Calculated properties

TiNbSb (P4/nmm) by SCAN+rVV10 => mean atomic volume 18.4 Å³/atom
FeCSi (C2/m) by DFT-PBEsol (remark: not the ground state) => mean atomic volume 9.4 Å³/atom
tetragonal HfNi2Zn (P4/mmm, no. 123) by PET-OMat-S (machine-learned potential) => bulk modulus K 138 GPa
Li3AuI4 (Amm2), on the lattice of Li3AgI4 by hybrid DFT (HSE06) => mean nearest-neighbour distance 2.788 Å, avg. NN distance at the Au site (4 neighbors) 2.822 Å
monoclinic Mg3Sc2Co2 (C2/m, no. 12) by OFR2 => DOS within ~0.2 eV of EF 0.655 states/eV per atom
monoclinic TiWNi2Si4 (P2/m, no. 10) by mBEEF (remark: doubtful: it includes the strain energy of another functional's geometry) => ΔHf -0.27 eV atom⁻¹
rhombohedral LaCdPS (R-3m, no. 166), applied [0001]–[1-100] shear of +1.8% by SevenNet-l3i5 (machine-learned potential) => E_strain 0.564 meV/atom, stress in shear 0.403 GPa
trigonal ordered Cd0.25Hg0.75S0.625Se0.375 (P3m1, no. 156) by PET-OMat-S+D3(BJ) (machine-learned potential) => lowest optical-branch frequency at the BZ center (negative for an imaginary mode) 14.09 cm^-1
tetragonal CuGa3 (P42/mnm, no. 136) by SOGGA => ΔHf 0.05 eV atom⁻¹
rhombohedral ordered In0.2Al0.8As0.8Sb0.2 (R3m, no. 160) by hybrid DFT (HSE06) => effective mass of electrons 0.11 mₑ
orthorhombic Mn3Sn2 (Pnma, no. 62), (001) in-plane biaxial strain of -2.25% by hybrid DFT (HSE06) => calculated electronic band gap 0.00 eV
FePdNi (C2/m) by r²SCAN+rVV10 => net magnetization 1.35 Bohr magnetons per atom
Ru2CoAgAl6 (Amm2) by DFT (r2SCAN) => longest Ag bond length in the first coordination shell 3.109 Å
tetragonal Co6SiSb (P4/mmm, no. 123), uniaxially strained by -2.25% along [001], zero transverse strain by DFT (r2SCAN) => net magnetization 0.71 Bohr magnetons per atom
trigonal PbCdSnTe3 (P3m1, no. 156), (0001) in-plane biaxial strain of +3.6% by DFT (r2SCAN) => a-axis length 4.647 Å, unit-cell edge length c 10.50 Å, volumetric mass density 6.945 g cm⁻³, mean nearest-neighbour distance 3.173 Å, shortest Pb–neighbor distance in the first coordination shell 3.266 Å, longest Pb bond length in the first coordination shell 3.292 Å
orthorhombic In2O3 (Cmc21, no. 36), (001) in-plane biaxial strain of +3% by DFT (r2SCAN) => mean atomic volume 20.0 Å³/atom [experimental value: unstrained In2O3 (R-3c): volume 12.61 Å³/atom (diffraction)]